Computed values

| Crystal | Symmetry | Case | measured | Functional | Remark | Maximum zone-center phonon frequency (no LO-TO splitting) [cm^-1] |
|---|---|---|---|---|---|---|
| Pb$_{2}$STe | #122 | - | - | optPBE-vdW | without LO-TO splitting | 178 |
| SiSTe | R-3m | +1.5% biaxial strain in the (0001) plane | - | rVV10 | without LO-TO splitting | 384 |
| Cd$_{2}$PbSe$_{3}$ | #156 | - | - | PET-OMAD-S (machine-learned potential) | without LO-TO splitting | 191 |
| K$_{2}$TeBr$_{4}$I$_{2}$ | #87 | +1.5% biaxial strain in the (001) plane | - | r2SCAN meta-GGA | without LO-TO splitting | 175 |
| AlInSe$_{2}$Te | #8 | +1.6% biaxial strain in the (001) plane, other dimensions held | - | rVV10 | without LO-TO splitting | 288 |
| zinc-blende indium(III) phosphide | #216 | +2% biaxial strain in the (110) plane, other dimensions held | unstrained InP (zinc blende, F-43m): highest zone-centre phonon = 305 cm⁻¹ (single crystal, 300 K, Raman scattering) | DFT-LDA | without LO-TO splitting | 293 |
| zinc-blende ZnS | - | +4.5% shear strain between [110] and [001] | unstrained ZnS (F-43m): highest zone-centre phonon = 276.9 cm⁻¹ (inelastic neutron scattering at room temperature) | DFT (PBEsol) | without LO-TO splitting | 283 |
| InSrF$_{6}$ | #225 | - | - | DFT-LDA | without LO-TO splitting | 538 |